| compound | space group | case | functional | remark | calculated minimum direct energy gap [eV] | lab value |
|---|---|---|---|---|---|---|
| Sn4GeSeTe4 | R3m | at 3 GPa | DFT-r2SCAN | doubtful: the gap is so narrow that the bands may be crossed or inverted | 0.171 | - |
| O8 Pb1 Si1 Ti2 | P3m1 | at 2 GPa | DFT-r2SCAN | - | 2.395 | - |
| O5 Si1 W1 | I4mm | at 5 GPa | DFT-PBEsol | - | 1.801 | - |
| HfZrSnSe6 | P3m1 | - | HSE06@PBE | - | 1.722 | - |
| Bi3Te2Se | P3m1 | -2.4% biaxial strain in the (0001) plane | PBE0@PBE | doubtful: the step to a band edge, which was taken from another method's bands, may not hold here | 0.920 | - |
| zirconium(IV) silicate | P2₁ | - | HSE06@PBE | - | 6.822 | - |
| AuGaCl4 | C2/m | - | DFT-HSE06 | - | 2.708 | - |
| Hf1 O6 Sn1 Sr1 Zr1 | R3m | - | r2SCAN0 | - | 5.667 | - |
| ordered In₀.₅Ga₀.₅N | P3m1 | ε_biax = -0.75% in the (0001) plane | HSE06@PBE | - | 1.480 | In0.5Ga0.5N (alloy, wurtzite, P63mc): band gap = 1.75 eV (film, 295 K, optical absorption) |
| ordered Mg₀.₂₅Zn₀.₇₅O | P3m1 | ε_[0001] = -3%, uniaxial | DFT-r2SCAN | - | 1.718 | Mg0.25Zn0.75O (alloy, wurtzite, P63mc): band gap = 3.8 eV (film, 300 K, optical absorption) |
| ordered Ga₀.₇₅Al₀.₂₅N | P3m1 | at 20 GPa | DFT-r2SCAN | - | 3.613 | Ga0.75Al0.25N (alloy, P63mc): band gap = 3.95 eV (film, 106 nm, 300 K, spectroscopic ellipsometry) |
| Al2 Ge1 O7 Si1 | Cm | ε_biax = -0.75% in the (001) plane | HSE06@PBE | - | 5.603 | - |